DFT results

Pt5Se4 in #14 | revPBE | lattice constant a 6.701 Å | lattice constant b 4.714 Å | lattice constant c 11.338 Å | cell angle β 101.59 degrees; vs measured: a = 6.577, b = 4.61, c = 11.122 Å (X-ray diffraction, on the paper's own axes)
perovskite CoHoO3 | vdW-DF2 | energy of formation -2.64 eV/atom
Si2ON2 in Cmc21 | r2SCANh | energy of formation -1.86 eV/atom; vs measured: formation enthalpy -888 kJ/mol, or -1.84 eV/atom (powder, 298.15 K, Knudsen-cell mass spectrometry)
SnCoTi in #216 | GGA-PBEsol | energy of formation -0.36 eV/atom
β-FeSO4 | revPBE | spin moment of Fe 3.32 μB; vs measured: FeSO4 (orthorhombic, Cmcm): ordered moment 4.1 μB (for Fe, 4.2 K)
KB3O5 in P21/c | rev-vdW-DF2 | lattice constant a 9.276 Å | lattice constant b 6.672 Å | lattice constant c 21.090 Å | cell angle β 94.61 degrees
tetragonal U3Si | PBE0 | energy of formation -0.32 eV/atom; vs measured: formation enthalpy -22 kcal/mol (298 K)
Na2MnGe2Se6 in I4/mcm | HSEsol | lattice constant a 7.899 Å | lattice constant c 18.875 Å; vs measured: a = 7.772, c = 19.077 Å (153 K, diffraction)
γ-Si3N4 in Fd-3m | r2SCAN+rVV10 | volume 8.2 Å³/atom; vs measured: Si3N4 (P63/m): volume 10.39 Å³/atom (150 K, diffraction)
cubic MoNa2O4 | GGA-PBEsol | energy of formation -2.09 eV/atom; vs measured: formation enthalpy -1468 kJ/mol (298.15 K, solution calorimetry)
NaBrO3 in P213 | PBE0 | energy of formation -0.51 eV/atom; vs measured: formation enthalpy -334.1 kJ/mol (298.15 K, National Bureau of Standards evaluation of thermochemical measurements)
cubic BP | r2SCAN-L | TO phonon at Γ 802 cm⁻¹; vs measured: zone-centre TO phonon 24.6 THz